DFT results

| Compound | Symmetry | Case | Theory | Remark | Result | experimental value |
|---|---|---|---|---|---|---|
| monoclinic ordered Ge0.5Si2.5N4 | #6 | -1% biaxial strain parallel to (001) | r²SCAN | - | energy relative to the unstrained structure 3.149 meV/atom; average in-plane stress (tensile positive) -4.679 GPa | - |
| rhombohedral In2GaAs2P5 | #160 | - | r²SCAN | - | density of states within about 0.2 eV of the Fermi energy 0.096 states/eV per atom | - |
| LiAgIn2 | F-43m | - | revPBE | - | calculated E_gap 0.00 eV | - |
| CsKH6GeO6 | R3 | - | PBE | - | effective mass of electrons 0.43 m_0 | - |
| rhombohedral Au4SnSb | #146 | - | PET-MAD-S 1.6 (machine-learned potential) | - | volume 20.6 Å3/atom | - |
| TaTiAl6 | C2/m | - | PBEsol | - | density of states within about 0.2 eV of the Fermi energy 0.311 states/eV per atom | - |
| trigonal ordered Sn0.125Si0.875C | #156 | - | RPBE | doubtful: it includes the strain energy of another functional's geometry | ΔHf -0.05 eV atom⁻¹ | - |
| monoclinic antimony pentoxide | #14 | - | r2SCAN+rVV10 | - | volume 11.3 Å3/atom | Sb2O5 (C2/c): volume = 11.37 Å³/atom (diffraction) |